First-principles data

With r2SCAN meta-GGA, we obtain for monoclinic SnP₂O₇ [P2₁/c] a cell volume per atom of 14 Å^3/atom. As measured, SnP2O7 (Pa-3) has a volume of 14.04 Å³/atom (diffraction).

With r²SCAN+rVV10, we obtain for KAgZnSe2 [Cmme] a hull distance of 43 meV per atom, an atomization energy per atom of 3.03 eV/atom and a density of 4.72 g/cm3.